Calculations on WCuS4 (space group P2/c) (at 4 GPa) with r2SCAN+SOC yield an atomic volume of 17.4 Å3/atom. With PBEsol, we obtain for Zn4CdMgS6 (space group P3m1) a hole conductivity effective mass (directional harmonic mean) of 0.586 m₀, a modulus of rigidity (Hill average) of 26.00 GPa, a Hill Young's modulus E_H of 69.45 GPa, a C11 of 105.6 GPa and a C12 of 53.70 GPa. Calculations on Cu2MgSiTe4 (space group I-42m) with PBE0 yield a calculated minimum direct band gap of 2.273 eV. Calculations on TlSc2Se (space group R3m) with PET-MAD-S 1.6 (machine-learned potential) (remark: without LO-TO splitting) yield a highest optical phonon frequency at Γ of 252 cm-1. In the lab, SiO2 (P42/mnm) shows an optical gap of 8.75 eV (single crystal, 290 K, optical absorption threshold). Calculations on rutile-type SiO2 with PBEsol yield a calculated minimum direct band gap of 5.318 eV. With MACE-MPA-0 (machine-learned potential), we obtain for Sn2TiMnGd (space group I-4m2) (remark: not the ground state) an atomic volume of 22.2 Å3/atom. With EV93, we obtain for Tm2O2Se (space group P-3m1) a mean density of states in a window of roughly ±0.2 eV centred on E_F of 1.323 states/eV per atom, a spin polarisation near the Fermi level of -88.85 % and a largest on-site spin moment of 1.742 Bohr magnetons. With vdW-DF, we obtain for MgScInAl (space group Pmmm) a calculated energy band gap of 0.00 eV. Calculations on Al5Ag3 (space group Cm) (-1% biaxial strain in the (001) plane) with PET-MAD-S 1.6 (machine-learned potential) yield an atomic volume of 16.2 Å3/atom. Calculations on LaY3Ge2Mo2O16 (space group C2) with SOGGA11-X yield a calculated minimum direct band gap of 5.854 eV. Calculations on Rh4VNb3 (space group I4/mmm) with PET-OMat-S (machine-learned potential) yield a formation energy from the elements of -0.36 eV atom⁻¹. With GAM, we obtain for NbMoTe4 (space group P-3m1) (+2% biaxial strain in the (0001) plane) a mean density of states in a window of roughly ±0.4 eV centred on E_F of 0.469 states/eV per atom.